CuInP2O6 (C2) was studied in PBE+D3(BJ), where its computed min. direct gap equals 0.725 eV. ordered Cd0.5Hg0.5Te (P-4m2) (under uniaxial strain of +1% in the [100] direction) was studied in GGA-PBEsol, where its cell volume per atom equals 34.5 Å3/atom. Within MACE-MPA-0 (machine-learned potential), ordered Sn0.25Si0.75 (C2) is found to have an enthalpy of formation of 0.24 eV/atom. Within HSE06@PBE, ZrS2 (P42/nmc) is found to have a computed band gap E_g of 1.74 eV. When ZrS2 (P-3m1) is measured, the band gap is 1.68 eV (n-type). Within LAK, Cd3SSeTe (Imm2) (remark: doubtful: it includes the strain energy of another functional's geometry) is found to have an enthalpy of formation of -0.75 eV/atom. CsBiRe2O8 (P-3m1) (-1.5% biaxial strain in the (0001) plane) was studied in GGA-PBEsol, where its mean density of states in a window of roughly ±0.4 eV centred on E_F equals 0.447 states/eV per atom, its strain energy equals 1.553 meV/atom and its mean biaxial stress (tension positive) equals -0.744 GPa. Within EAM (force field), ZrW2 intermetallic (Fd-3m) (+2.25% biaxial strain parallel to (001)) is found to have a cell volume per atom of 19.0 Å3/atom. Experimentally, unstrained ZrW2 (Fd-3m) has a volume of 18.51 Å³/atom (diffraction). Within GGA-PBE, ZnSiN2 (P21/c) (-1.5% biaxial (001) strain at constant perpendicular cell length) (remark: doubtful) is found to have a hole effective mass m_h* harmonically averaged over directions of 1.899 m0.